{"compound": "MoIr", "space_group": "Pm-3m, #221", "method": "DFT-PBEsol", "volume [Å³/atom]": 15.1, "experiment": "MoIr (Pmma): volume = 14.64 Å³/atom (diffraction)"}
{"compound": "3R-tungsten(IV) sulfide", "space_group": "R3m, #160", "method": "SevenNet-l3i5+D3(BJ) (machine-learned potential)", "volume [Å³/atom]": 17.3, "experiment": "volume = 17.74 Å³/atom (diffraction)"}